Computed values

[hybrid DFT (HSE06)] double perovskite Ba2EuSbO6, on the r2SCAN+D4 structure (remark: on the structure from r²SCAN+D4, of the electrons alone, at long wavelengths): refractive index = 1.97, birefringence = 0.000
[hybrid DFT (HSE06)] gallium(III) antimonide (remark: of the electrons alone, at long wavelengths): refractive index = 3.75, birefringence = 0.000; vs expt.: refractive index = 4 (at 1700 nm)
[r2SCANh] alpha-caesium chloride in #221 (remark: of the electrons alone, at long wavelengths): refractive index = 1.63, birefringence = 0.000; vs expt.: refractive index = 1.642 (at 589 nm, 8-coordinate polymorph)
[revPBE] tetragonal barium molybdate(VI) (remark: of the electrons alone, at long wavelengths): refractive index = 1.83, birefringence = 0.0140
[HSEsol] aluminium nitride (remark: of the electrons alone, at long wavelengths): refractive index = 2.04, birefringence = 0.0443; vs expt.: refractive index = 2.2
[DFT (PBE)] rutile manganous fluoride (remark: of the electrons alone, at long wavelengths): refractive index = 1.69, birefringence = 0.00398; vs expt.: refractive index = 1.4 (single crystal, at 6000 nm), size of the birefringence = 0.029 (at 632 nm)
[DFT (r2SCAN)] SrGa2O4 in P21/c, on the r2SCAN+rVV10 structure (remark: of the electrons alone, at long wavelengths): refractive index = 1.79, birefringence = 0.0387
[DFT (LDA)] cubic BaF2 in Fm-3m (remark: of the electrons alone, at long wavelengths): refractive index = 1.57, birefringence = 0.000; vs expt.: refractive index = 1.48
[DFT (r2SCAN)] BiTeI in P3m1, on the r2SCAN+rVV10 structure (remark: of the electrons alone, at long wavelengths): refractive index = 3.24, birefringence = 0.767
[DFT (PBEsol)] aluminium antimonide, on the r2SCAN+rVV10 structure (remark: on the structure from r²SCAN+rVV10, of the electrons alone, at long wavelengths): refractive index = 3.44, birefringence = 0.000; vs expt.: refractive index = 3.1 (at 10000 nm, 300 K, transmission and reflectance)
[DFT (PBEsol)] 3R-copper aluminum dioxide, on the r2SCAN structure (remark: on the structure from r²SCAN, of the electrons alone, at long wavelengths): refractive index = 2.40, birefringence = 0.358
[PBE+D3] layered perovskite lanthanum dititanate in #4 (remark: of the electrons alone, at long wavelengths): refractive index = 2.37, birefringence = 0.129
[RPBE] monoclinic nickel tungsten oxide in #13 (remark: of the electrons alone, at long wavelengths): refractive index = 2.76, birefringence = 0.167
[PBE0] orthorhombic LaGaO3 in Pnma (remark: of the electrons alone, at long wavelengths): refractive index = 2.08, birefringence = 0.0286
[DFT (r2SCAN)] scheelite-type barium tungsten oxide in #88 (remark: of the electrons alone, at long wavelengths): refractive index = 1.81, birefringence = 0.000472; vs expt.: refractive index = 1.84
[BLYP] fersmite (calcium metaniobate) (remark: of the electrons alone, at long wavelengths): refractive index = 2.13, birefringence = 0.161; vs expt.: refractive index = 2.19 (fersmite, at 589 nm, greatest principal value, natural mineral, about 6 wt% rare-earth oxides and 2 wt% TiO2)
[PBE0] wulfenite (lead molybdenum oxide) (remark: of the electrons alone, at long wavelengths): refractive index = 2.12, birefringence = 0.0708; vs expt.: refractive index = 2.39 (at 633 nm), size of the birefringence = 0.121 (wulfenite, at 589 nm, uniaxial negative)
[DFT (LDA)] tetragonal zirconium(IV) oxide in #137 (remark: of the electrons alone, at long wavelengths): refractive index = 2.37, birefringence = 0.110; vs expt.: ZrO2 (baddeleyite, P21/c): size of the birefringence = 0.07 (greatest minus least index); ZrO2 (tetragonal, P42/nmc): refractive index = 2.05 (film, visible region, approximate)
[r2SCANh] trigonal barium magnesium tantalum oxide in #164 (remark: of the electrons alone, at long wavelengths): refractive index = 2.02, birefringence = 0.0219
[DFT (r2SCAN)] wurtzite ZnS in P63mc, on the r2SCAN+rVV10 structure (remark: of the electrons alone, at long wavelengths): refractive index = 2.32, birefringence = 0.0242; vs expt.: ZnS (F-43m): refractive index = 2.37 (at 589 nm); ZnS (wurtzite, P63mc): size of the birefringence = 0.02
[DFT (PBEsol)] cristobalite-type boron orthophosphate, on the r2SCAN structure (remark: on the structure from r²SCAN, of the electrons alone, at long wavelengths): refractive index = 1.63, birefringence = 0.00795; vs expt.: refractive index = 1.597 (high-cristobalite type, at 589 nm, mean index), size of the birefringence = 0.0056 (at 589 nm)
[BLYP] alpha-lithium zinc orthophosphate (remark: of the electrons alone, at long wavelengths): refractive index = 1.62, birefringence = 0.0111
[r2SCAN with independent particles and HSE06's gap, at long wavelengths] monoclinic zinc tungsten oxide, on the r2SCAN structure: refractive index = 2.22, birefringence = 0.137; vs expt.: refractive index = 2.2
[DFT (PBEsol)] trigonal manganese niobium oxide Mn4Nb2O9 in #165 (remark: of the electrons alone, at long wavelengths): refractive index = 3.03, birefringence = 0.159
[HSE06+D3] orthorhombic perovskite thulium orthoferrite (remark: of the electrons alone, at long wavelengths): refractive index = 2.22, birefringence = 0.0590
[PBE+D3] inverse perovskite barium lithium fluoride (remark: of the electrons alone, at long wavelengths): refractive index = 1.62, birefringence = 0.000; vs expt.: refractive index = 1.544 (at 632.8 nm)
[r2SCANh] tetragonal scheelite bismuth vanadium tetraoxide (remark: of the electrons alone, at long wavelengths): refractive index = 2.46, birefringence = 0.180; vs expt.: BiVO4 (phase not stated): refractive index = 2.45 (at 670 nm, mean index)
[BLYP] Sr(N3)2 in Fddd (remark: of the electrons alone, at long wavelengths): refractive index = 1.67, birefringence = 0.379
[r2SCAN+rVV10 with independent particles and G0W0's gap, at 589 nm] 1T-zirconium disulphide in #164, on the r2SCAN+rVV10 structure: refractive index = 3.14, birefringence = 0.495; vs expt.: refractive index = 3.14 (at 589 nm, middle principal value)
[PBE+D3] orthorhombic BT4 in #59 (remark: of the electrons alone, at long wavelengths): refractive index = 2.38, birefringence = 0.0733; vs expt.: refractive index = 2.38 (orthorhombic, at 589 nm, least principal value)
[DFT (r2SCAN)] barite-type plumbous sulfate (remark: of the electrons alone, at long wavelengths): refractive index = 1.87; vs expt.: refractive index = 1.88 (anglesite, at 589 nm, single value)
[r2SCAN+D3] scheelite SrWO4 in I41/a (remark: of the electrons alone, at long wavelengths): refractive index = 1.84, birefringence = 0.00954; vs expt.: refractive index = 1.9157 (scheelite, single crystal, at 435.8 nm, along c, minimum deviation prism)